First-principles data

* CrSiTe₃ (chromium silicon tritelluride) (R3̄), isolated sheet, 2 layers: rev-vdW-DF2 CBM effective mass 0.66 m_0
* Ca₂CuO₃ (dicalcium cuprate) (Immm), (001) facet, 12.0 Å film: r2SCAN+D3(BJ) E_vac − E_F 2.66 eV
* ordered AlAs₀.₅Sb₀.₅(112̄0) slab (R3m), 8.5 Å film: PBE0@PBE calculated lowest direct bandgap 2.572 eV
* Ca2AsP5 (Cm): TPSS (remark: doubtful: it includes the strain energy of another functional's geometry) formation enthalpy -0.68 eV/atom
* alpha-trigermanium tetranitride, neutral vacant N site (site 1 of 4), 28-atom cell, N-rich: PBEsol+D3(BJ) (remark: doubtful: it includes the strain energy of another functional's geometry) E_form 2.70 eV
* GeCrTe₃ (R3̄), isolated sheet, 1 layer: LDA+U conduction band minimum below the vacuum level 4.71 eV
* C11b niobium disilicide, Ge atom occupying a Si lattice site, 1 in 18: PBE (remark: doubtful: it includes the strain energy of another functional's geometry) substitution energy E_sub 0.41 eV
* cubic gallium mononitride(110) slab, 6.4 Å film: PBE calculated lowest direct bandgap 1.880 eV [measured: bulk GaN (β, F-43m): band gap = 3.23 eV (300 K, direct)]
* In₂CS(112̄0) slab (R3m), 7.6 Å film: LDA calculated bandgap energy 0.53 eV
* Cd₂Zn₂S₃Te(112̄0) slab (P3m1), 8.1 Å film: r2SCAN conduction band minimum below the vacuum level 3.65 eV
* ZnSiN₂ (zinc silicon nitride) (R3m), (112̄0) facet, 6.1 Å film: PBE conduction band minimum below the vacuum level 4.24 eV
* Hf₂TaC₃(100) slab (C2/m), 20.4 Å film: PBEsol E_vac − E_F 3.78 eV
* WSSe (P3̄m1), isolated sheet, 4 layers: PBE calculated bandgap energy 0.97 eV [measured: WSSe (P3m1): optical gap = 1.9 eV (film, 1 layer, 0 K, photoluminescence)]
* Ba₃Sr₃GaBiO₂ (P4̄m2): PBE (remark: doubtful: the cell and its end members may not have kept one structure) enthalpy of mixing ΔH_mix from the P4/mmm end members Ba₆GaBiO₂ and Sr₆GaBiO₂ 18.52 meV per atom
* ZrHfTi₂O₈ (C222): LDA+U (remark: doubtful) reciprocal of the direction-averaged inverse hole effective mass 2.610 m_0
* Cu (Fm-3m): RPBE average DOS within approximately ±0.4 eV of the Fermi level 0.333 states/eV per atom